Formula  Space group  Case  observed  Theory  Result
titanium trisulfide (TiS3)  P21/m, no. 11  Li atom occupying a S lattice site (Li_{S}) (site 3 of 3), 1/24 substitution  -  r2SCAN+rVV10  cell parameter a 4.983 Å; lattice parameter b 3.384 Å; c-axis lattice parameter 9.298 Å; average bond length at the dopant site (4 nearest neighbors) 2.529 Å; change in average atomic volume 2.055 %
hexagonal cesium tetrafluoroaluminate  -  Ga atom occupying an Al lattice site (Ga_{Al}), 1/6 substitution  -  HSE06  cell parameter a 9.589 Å; c-axis lattice parameter 3.756 Å; average bond length at the dopant site (6 nearest neighbors) 1.894 Å; change in average atomic volume 1.176 %
C4N2H12Br  P21/c, no. 14  -  -  r2SCAN  cell parameter a 6.041 Å; lattice parameter b 12.52 Å; c-axis lattice parameter 9.374 Å; mass per unit volume 1.597 g cm⁻³; average nearest-neighbour interatomic distance 1.140 Å; β angle of the conventional unit cell 99.80 deg
K2AgAs  Cmcm, no. 63  Mn atom occupying an Ag lattice site (Mn_{Ag}), dopant: Mn, 12.5%  -  r2SCAN  cell parameter a 10.03 Å; lattice parameter b 7.943 Å; c-axis lattice parameter 5.985 Å; average bond length at the dopant site (2 nearest neighbors) 2.442 Å; change in average atomic volume 0.263 %
PbCd2STe2  P3m1  Hg substituting for Cd (next to 4 Te), 1 in 8  -  HSE06  cell parameter a 4.674 Å; c-axis lattice parameter 11.31 Å; average bond length at the dopant site (4 nearest neighbors) 2.858 Å; change in average atomic volume 0.038 %
Ga3AlBAs5  Imm2, no. 44  Be atom occupying an Al lattice site (Be_{Al}), 1/5 substitution  -  r2SCAN  cell parameter a 3.848 Å; lattice parameter b 3.849 Å; c-axis lattice parameter 27.82 Å; average bond length at the dopant site (4 nearest neighbors) 2.260 Å; change in average atomic volume -1.267 %
Sc6AlN7  R-3m, no. 166  Ge atom occupying a N lattice site (Ge_{N}) (site 1 of 4), dopant: Ge, 4.76%  -  r2SCAN  cell parameter a 3.172 Å; c-axis lattice parameter 54.54 Å; average bond length at the dopant site (6 nearest neighbors) 2.470 Å; change in average atomic volume 3.497 %
Sr3Al2Sn2  Immm, no. 71  -  a = 4.465, b = 4.944, c = 19.795 Å (diffraction, on the paper's own axes)  r2SCAN  cell parameter a 4.494 Å; lattice parameter b 4.986 Å; c-axis lattice parameter 19.94 Å; mass per unit volume 4.120 g cm⁻³; average nearest-neighbour interatomic distance 2.997 Å; separation of the closest pair of atoms 2.526 Å
scandium monoselenide (ScSe)  Cmcm, no. 63  -  -  r2SCAN  cell parameter a 3.828 Å; lattice parameter b 6.624 Å; c-axis lattice parameter 12.92 Å; mass per unit volume 5.026 g cm⁻³; average nearest-neighbour interatomic distance 2.707 Å; mean bond length at the Se site for 6-fold coordination 2.738 Å
bismuth oxytelluride (Bi2O2Te)  I4/mmm, no. 139  Cl atom occupying an O lattice site (Cl_{O}), 1/10 substitution  -  r2SCAN  cell parameter a 4.094 Å; c-axis lattice parameter 13.00 Å; average bond length at the dopant site (4 nearest neighbors) 2.856 Å; change in average atomic volume 7.050 %
Ti3Co  Cmcm, no. 63  Pd atom occupying a Co lattice site (Pd_{Co}), 1/6 substitution  -  r2SCAN  cell parameter a 2.909 Å; lattice parameter b 10.08 Å; c-axis lattice parameter 8.484 Å; average bond length at the dopant site (6 nearest neighbors) 2.554 Å; change in average atomic volume 1.578 %
ordered Sn0.5Ge0.25Si0.25  C2/m, no. 12  -  -  PBEsol  cell parameter a 7.381 Å; lattice parameter b 4.262 Å; c-axis lattice parameter 14.33 Å; mass per unit volume 5.059 g cm⁻³; average nearest-neighbour interatomic distance 2.598 Å; mean bond length at the Si site for 4-fold coordination 2.554 Å
Ba2La2CoTe2O12  R-3, no. 148  -  a = 5.693 Å (295 K, powder X-ray diffraction)  HSE06  cell parameter a 5.712 Å; c-axis lattice parameter 27.76 Å; mass per unit volume 6.724 g cm⁻³; average nearest-neighbour interatomic distance 2.069 Å; mean bond length at the Ba site for 6-fold coordination 2.750 Å
orthorhombic SrCuO2  -  Hf atom occupying a Cu lattice site (Hf_{Cu}), 1/8 substitution  -  r2SCAN  cell parameter a 3.632 Å; lattice parameter b 16.20 Å; c-axis lattice parameter 3.992 Å; average bond length at the dopant site (4 nearest neighbors) 2.006 Å; change in average atomic volume 2.684 %
TaW8Mo3  C2/m, no. 12  -  -  r2SCAN  cell parameter a 9.520 Å; lattice parameter b 4.489 Å; c-axis lattice parameter 9.521 Å
Sc4InSnC2  P-6m2, no. 187  Ta atom occupying a Sc lattice site (Ta_{Sc}) (site 1 of 2), 1/16 substitution  -  r2SCAN  cell parameter a 3.355 Å; c-axis lattice parameter 14.88 Å; average bond length at the dopant site (3 nearest neighbors) 2.107 Å; change in average atomic volume -1.347 %